First-principles data

Compound & Symmetry & Functional & Remark & Result & lab value \\
\hline
tetragonal CoSb$_2$O$_6$ (cobalt antimonate) & P4$_2$/mnm, tetragonal & r2SCAN & - & Co spin magnetic moment m$_s$ 2.56 μB & ordered moment 3.3 μB (for Co, give or take 0.2, extrapolated to 0 K, by neutron diffraction) \\
BaZnF4 & Cmc21 & HSE06+D3 & - & theoretical minimum direct band gap 7.22 eV & - \\
fluorite-type lutetium dihydride & - & MS2 & - & lattice constant a 4.985 Å & a = 5.032 Å (cubic fluorite, powder XRD) \\
tetragonal cesium superoxide & I4/mmm, tetragonal & optB86b-vdW & - & magnetic moment 0.3 μB per atom & - \\
jacobsite (Mn ferrite) & - & B3LYP & of the electrons alone, at long wavelengths & real part of the refractive index 2.46; linear birefringence 0.000 & refractive index 2.3 (jacobsite, at 589 nm) \\
cubic Cs2 F6 K1 Mn1 & Fm-3m, cubic & BLYP & - & cell volume per atom 20 Å³ per atom & - \\
Sr2Nb2O7 & Cmc21 & r²SCAN+D4 & - & cell volume per atom 14 Å³ per atom & volume 13.58 Å³/atom (diffraction) \\
rock-salt lanthanum nitride & Fm-3m, cubic & r²SCAN+D4 & - & cell volume per atom 19 Å³ per atom & volume 18.50 Å³/atom (diffraction) \\
dreyerite (BVO) & - & BLYP & - & enthalpy of formation -2.1 eV atom⁻¹ & - \\
rhombohedral Bi$_2$MnTe$_4$ (manganese bismuth telluride) & R-3m, rhombohedral & r²SCAN0 & - & C$_{33}$ 22.4 GPa; C$_{44}$ 9.9 GPa; C$_{66}$ 23.1 GPa & - \\
orthorhombic Sr(OH)$_2$ (strontium hydroxide) & Pnma, orthorhombic & optB88-vdW & - & enthalpy of formation -2.0 eV atom⁻¹ & formation enthalpy -959.4 kJ/mol (298 K) \\
chalcostibite copper antimony disulfide & Pnma, orthorhombic & PBE & - & electronic contribution to the dielectric constant 14.2 & - \\
Mo3Sb7 & Im-3m & r2SCAN & - & cell volume per atom 22 Å³ per atom & - \\
rock-salt thorium monosulfide & - & optB86b-vdW & - & cell volume per atom 23 Å³ per atom & volume 22.80 Å³/atom (diffraction) \\
rock-salt KCl & Fm-3m & optB86b-vdW & - & lattice constant a 6.250 Å & a = 6.23 Å \\
CrP4 & C2/c & revPBE+D3 & - & magnetic moment 0.0 μB per atom & - \\